Calculated properties

Q: What does HSE06@PBE give for Ag3BO3 (No. 167) ((0001) biaxial strain, ε = +1.5%)?
A: The computed Eg^dir is 2.169 eV.

Task: estimate the GW (G0W0 from PBE) result for ordered GeSe0.5Te0.5 (No. 8) ((010) biaxial strain, ε = +2%).
Answer: computed Eg^dir 0.911 eV

Q: What does r2SCAN meta-GGA give for Tl6SiGeF14 (Cmmm) (at 1.5 GPa)?
A: The computed Eg^dir is 3.874 eV.

Task: estimate the HSE06 hybrid DFT result for TiRb4Se4 (No. 215) (in the Cs4TiSe4 lattice).
Answer: computed Eg^dir 3.257 eV

Task: estimate the DFT (PBEsol) result for antifluorite Be2C.
Answer: computed Eg^dir 4.102 eV

Task: estimate the HSEsol result for ordered Si0.1Ge0.9 (No. 44) ((100) biaxial strain, ε = -1.5%) (remark: doubtful: the step to a band edge, which was taken from another method's bands, may not hold here).
Answer: computed Eg^dir 1.028 eV

Q: What does GW (G0W0 from PBE) give for tausonite (TiSrO3)?
A: The computed Eg^dir is 3.764 eV.
Experiment gives it a smallest direct gap of 3.75 eV (perovskite, ellipsometry).

Task: estimate the GW (G0W0 from PBEsol) result for GaBP2 (No. 156) ((0001) biaxial strain, ε = +1%).
Answer: computed Eg^dir 1.639 eV

Q: What does HSE06 hybrid DFT give for anatase (TiO2) ((001) biaxial strain, ε∥ = +3%, ε⊥ = 0)?
A: The computed Eg^dir is 3.797 eV.
Experiment gives unstrained TiO2 (anatase, I41/amd) a smallest direct gap of 3.5 eV.

Q: What does r2SCAN meta-GGA give for PbGe2S3 (No. 164) (remark: doubtful: the gap is so narrow that the bands may be crossed or inverted)?
A: The computed Eg^dir is 0.088 eV.

Task: estimate the DFT (PBE) result for ordered Cs0.5K0.5Cl (No. 166).
Answer: computed Eg^dir 4.874 eV

Q: What does DFT (PBEsol) give for ordered Ba0.5Sr0.5TiO3 (No. 225)?
A: The computed Eg^dir is 1.709 eV.
When Ba0.5Sr0.5TiO3 (alloy, Pm-3m) is measured, the smallest direct gap is 3.96 eV (film, optical transmittance).

Task: estimate the PBE0@PBE result for Ga2InBN4 (No. 156) (pressure: 4 GPa).
Answer: computed Eg^dir 2.783 eV

Task: estimate the DFT (PBEsol) result for ScAlN2 (P-4m2).
Answer: computed Eg^dir 2.845 eV

Q: What does mBJ give for Al6GaP7 (No. 8) ((010) biaxial strain, ε = -2%)?
A: The computed Eg^dir is 2.423 eV.

Task: estimate the HSEsol result for ordered Hf0.25Zr0.25Ti0.5Se2 (No. 25) (+3.6% shear, axes [100] and [010]).
Answer: computed Eg^dir 0.644 eV

Task: estimate the DFT-LDA result for ordered Ge0.8125Si0.1875 (No. 8) (remark: doubtful: the gap is so narrow that the bands may be crossed or inverted).
Answer: computed Eg^dir 0.032 eV

Q: What does DFT (PBEsol) give for Tl2CsScF6 (I4/m) (at 2 GPa)?
A: The computed Eg^dir is 3.997 eV.

Task: estimate the HSE06@PBE result for WMoS4 (Cm) (-3.6% biaxial strain in the (100) plane).
Answer: computed Eg^dir 1.924 eV
Experimentally, unstrained WMoS4 (alloy, P63/mmc) has a smallest direct gap of 1.85 eV (photoluminescence).

Task: estimate the DFT (PBEsol) result for HfPbLa2O6 (No. 148).
Answer: computed Eg^dir 2.587 eV

Q: What does DFT (PBE) give for α-VNaO3 (No. 15) ((001) biaxial strain, ε = -2%)?
A: The computed Eg^dir is 3.183 eV.
As measured, unstrained VNaO3 (C2/c) has a band gap of 3.1 eV (powder, 295 K, diffuse reflectance).

Task: estimate the DFT (PBEsol) result for ordered Ge0.25Si0.75 (No. 8) (-0.75% [100] uniaxial strain).
Answer: computed Eg^dir 0.548 eV

Task: estimate the DFT-LDA result for 2H-AlP ([11-20] axis strained by +3%, remaining dimensions unchanged).
Answer: computed Eg^dir 2.050 eV
In experiments on unstrained AlP (phase not stated), the smallest direct gap is 3.62 eV (77 K).

Q: What does DFT (PBE) give for ordered Ge0.25Si0.75O2 (No. 5) ((100) biaxial strain, ε∥ = +2%, ε⊥ = 0)?
A: The computed Eg^dir is 5.004 eV.